Computed values

Formula; Space group; System; Theory; Remark; Result; expt.
β-molybdenum trioxide; -; -; r2SCAN; -; static permittivity 49.3; MoO3 (Pnma): static permittivity 20 (300 K, average over directions)
cesium sulfide (CsS3); P-1, no. 2; -; r2SCAN with spin–orbit coupling; -; undoped Seebeck coefficient (900 K) -208 μV/K; -
yttrium indium oxide (Y3In5O12); Ia-3d, no. 230; T/K = 300; r2SCAN; -; "median free path (heat carriers) 30 nm; median speed (heat carriers) 2.7 km/s; median lifetime (heat carriers) 9.5 ps"; -
lithium strontium nitride (Li4SrN2); I4_1/amd, no. 141; -; r2SCAN; -; "highest phonon frequency 754 cm-1; highest longitudinal phonon frequency at gamma 754 cm-1; mean phonon frequency 362 cm-1; Debye temperature of the mean phonon frequency 694 K; widest phonon gap 75 cm-1; zero point energy 67.3 meV/atom"; -
sodium praseodymium telluride (NaPrTe2); Fd-3m, no. 227; T/K = 300; r2SCAN+rVV10; -; "lattice thermal conductivity 1.8 W/(m K); isotopically pure lattice thermal conductivity 1.8 W/(m K); lattice thermal conductivity in 100 nm grains 1.1 W/(m K); lattice thermal diffusivity 1.5 mm²/s; isochoric heat capacity 1.22 MJ/(m³ K); heat capacity weighted anharmonic linewidth percent of frequency 2.7"; -
VSn2 intermetallic; Fddd, no. 70; -; r2SCAN; without LO-TO splitting; top optical phonon 270 cm-1; -
BaIn2Te2Se2; Cccm, no. 66; T/K = 600; r2SCAN+rVV10; -; "frequency below which heat is carried (50%) 26 cm-1; frequency below which heat is carried (90%) 82 cm-1"; -
scandium vanadium oxide (Sc3VO7); C222_1, no. 20; -; r2SCAN with spin–orbit coupling; -; undoped Seebeck coefficient (900 K) 88 μV/K; -
MgSnAsP; Cc, no. 9; -; r2SCAN+rVV10; -; isochoric specific heat at 298 K 0.364 J/(g K); -
indium aluminum fluoride (InAlF4); C2/c, no. 15; -; HSE06; -; "electronic permittivity 3.18; refractive index 1.78; birefringence 0.277; reflectance below the gap 0.079; electronic polarisability 8.08 Å³ per formula unit"; -
PtGe2 (platinum digermanide); Pnnm, no. 58; -; PBEsol with spin–orbit coupling; -; phonon-limited resistivity at 300 K 28.0 μΩ cm; resistivity 28.2 μΩ cm
uranium vanadium oxide (UVO5); Pbcm, no. 57; T/K = 300; r2SCAN+U; -; "lattice thermal conductivity within one 100 nm grain (a) 7.2 W/(m K); lattice thermal conductivity within one 100 nm grain (b) 2.5 W/(m K); lattice thermal conductivity within one 100 nm grain (c) 5.0 W/(m K)"; -
strontium copper oxide (Sr2Cu3O5); Cmmm, no. 65; T/K = 300; r2SCAN; -; "frequency below which heat is carried (50%) 77 cm-1; frequency below which heat is carried (90%) 238 cm-1"; -
ordered W0.5Mo0.5S2; P-6m2, no. 187; n-type carriers; r2SCAN with spin–orbit coupling; The undoped crystal's own electrons and holes change the coefficient by 10 μV/K or more up to 10¹⁸ per cm³ at 900 K, and the second set's often at heavier doping and lower temperature too. Those values hang on the gap, and on giving electrons and holes the same relaxation time. r2SCAN usually makes a gap too narrow. HSE06 gives these bands a gap of 1.34 eV; "highest power factor over relaxation time (300 K) 20 ×10¹⁰ W/(m K² s); highest power factor over relaxation time (600 K) 52 ×10¹⁰ W/(m K² s); highest power factor over relaxation time (900 K) 75 ×10¹⁰ W/(m K² s)"; -
CsGeI3 (cesium germanium iodide); R3m, no. 160; -; r2SCAN and r2SCAN+rVV10; -; "electronic permittivity 6.81; ionic permittivity 10.2; refractive index 2.61; birefringence 0.021; reflectance below the gap 0.199; electronic polarisability 33.1 Å³ per formula unit"; -
Sn2OF5; C2/m; -; r2SCAN; -; "rms displacement along one axis at 0 K (Sn) 0.036 Å; rms displacement along one axis at 0 K (O) 0.056 Å; rms displacement along one axis at 0 K (F) 0.070 Å"; -
SrRuSbO6; P312, no. 149; T/K = 600; r2SCAN; -; "median speed (heat carriers along the best direction) 2.2 km/s; median lifetime (heat carriers along the best direction) 5.3 ps"; -
silver beryllium tin selenide (Ag2BeSnSe4); I-42m, no. 121; n-type carriers; r2SCAN with spin–orbit coupling; The undoped crystal's own electrons and holes change the coefficient by 10 μV/K or more up to 10¹⁹ per cm³ at 600 K and up to 10¹⁹ at 900 K, and the second set's often at heavier doping and lower temperature too. Those values hang on the gap, and on giving electrons and holes the same relaxation time. r2SCAN usually makes a gap too narrow. HSE06 gives these bands a gap of 0.64 eV; "Seebeck coefficient at 300 K (doping 1e+18 per cm³) -186 μV/K; Seebeck coefficient at 300 K (doping 1e+19 per cm³) -73 μV/K; Seebeck coefficient at 300 K (doping 1e+20 per cm³) -64 μV/K"; -
Li2CrF6; P21/c; -; r2SCAN+U and HSE06; -; static permittivity 7.4; -
delafossite SmCuO2; -; T/K = 600; r2SCAN; -; "lattice thermal conductivity within one 100 nm grain (a) 3.1 W/(m K); lattice thermal conductivity within one 100 nm grain (b) 3.1 W/(m K); lattice thermal conductivity within one 100 nm grain (c) 3.2 W/(m K)"; -
InGeTe3; R-3; at 300 K; r2SCAN+rVV10; -; "lattice thermal conductivity 1.7 W/(m K); isotopically pure lattice thermal conductivity 1.7 W/(m K); lattice thermal conductivity in 100 nm grains 1.2 W/(m K); lattice thermal diffusivity 1.4 mm²/s; isochoric heat capacity 1.26 MJ/(m³ K); heat capacity weighted anharmonic linewidth percent of frequency 2.7"; thermal conductivity 0.78 W/(m K) (polycrystal, 295 K, laser flash with Dulong-Petit heat capacity)
Sc2Te3 (scandium(III) telluride); Fddd, no. 70; T/K = 300; r2SCAN+rVV10; -; "cubic forces at classical thermal displacements percent of harmonic 19; four phonon percent of heat carrying phonons scattering 5; tunnelling percent of conductivity 6"; -
yttrium zirconium oxide (Y4Zr3O12); P-1, no. 2; T/K = 300; r2SCAN; -; "lattice thermal conductivity within one 100 nm grain (a) 4.1 W/(m K); lattice thermal conductivity within one 100 nm grain (b) 4.6 W/(m K); lattice thermal conductivity within one 100 nm grain (c) 3.6 W/(m K)"; -
VSiO(PO4)2; P4/ncc, no. 130; -; r2SCAN+U; -; "rms displacement along one axis at 298 K (V) 0.072 Å; rms displacement along one axis at 298 K (Si) 0.076 Å; rms displacement along one axis at 298 K (P) 0.073 Å; rms displacement along one axis at 298 K (O) 0.102 Å"; -
Ag5AuF6; C2/m; electrons; r2SCAN with spin–orbit coupling; The undoped crystal's own electrons and holes change the coefficient by 10 μV/K or more up to 10¹⁸ per cm³ at 600 K and up to 10¹⁹ at 900 K, and the second set's often at heavier doping and lower temperature too. Those values hang on the gap, and on giving electrons and holes the same relaxation time. r2SCAN usually makes a gap too narrow. HSE06 gives these bands a gap of 1.76 eV; "Seebeck coefficient at 900 K (doping 1e+18 per cm³) -275 μV/K; Seebeck coefficient at 900 K (doping 1e+19 per cm³) -376 μV/K; Seebeck coefficient at 900 K (doping 1e+20 per cm³) -272 μV/K; Seebeck coefficient at 900 K (doping 1e+21 per cm³) -96 μV/K"; -
LiAlTe2; I-42d; holes; r2SCAN with spin–orbit coupling; -; highest power factor over relaxation time (with a coefficient of at least 100 microvolt per K, 300 K) 7.4 ×10¹⁰ W/(m K² s); -
BaPt(PO4)2; C2/m, no. 12; valence-band holes; r2SCAN with spin–orbit coupling; -; "highest power factor over relaxation time (300 K) 7.9 ×10¹⁰ W/(m K² s); highest power factor over relaxation time (600 K) 14 ×10¹⁰ W/(m K² s); highest power factor over relaxation time (900 K) 16 ×10¹⁰ W/(m K² s)"; -
Y2CuAuAl6 intermetallic; P4mm, no. 99; -; r2SCAN; -; "plasma energy (a) 4.7 eV; plasma energy (c) 3.4 eV"; -
ordered ZnTe0.5Se0.5; P-4m2, no. 115; n-type carriers; PBEsol on HSE06 bands with spin–orbit coupling; -; "drift mobility at 300 K (a) 910 cm²/(V s); drift mobility at 300 K (c) 960 cm²/(V s)"; -
ScVSbO6; C2/c, no. 15; -; r2SCAN+U; -; "rms displacement along one axis at 298 K (Sc) 0.070 Å; rms displacement along one axis at 298 K (V) 0.064 Å; rms displacement along one axis at 298 K (Sb) 0.058 Å; rms displacement along one axis at 298 K (O) 0.072 Å"; -
La2Ti2SiO9; C2/m, no. 12; n-type carriers; HSE06 with spin–orbit coupling; -; "Seebeck coefficient at 600 K (doping 1e+18 per cm³) -714 μV/K; Seebeck coefficient at 600 K (doping 1e+19 per cm³) -515 μV/K; Seebeck coefficient at 600 K (doping 1e+20 per cm³) -315 μV/K; Seebeck coefficient at 600 K (doping 1e+21 per cm³) -104 μV/K"; -
CaGa3Al intermetallic; I4mm, no. 107; Ga 2p3/2 XPS peak; HSE06; -; binding energy from the Fermi level 1113.70 eV; -